Benchmark for C6H15BrN2O4 (P21)

Volume
- lab: 9.84 Å³/atom (299 K, diffraction)
- calculated, r2SCAN+rVV10: 9.31 Å³/atom